Computed values

[DFT (PBE)] scandium oxide (R-3c), pressure: 6 GPa: V/N = 11.5 A^3/atom; vs lab value: Sc2O3 (Ia-3) at ambient pressure: volume = 11.96 Å³/atom (diffraction)
[revPBE] La2AuAgSb4 (P-4m2): V/N = 27.6 A^3/atom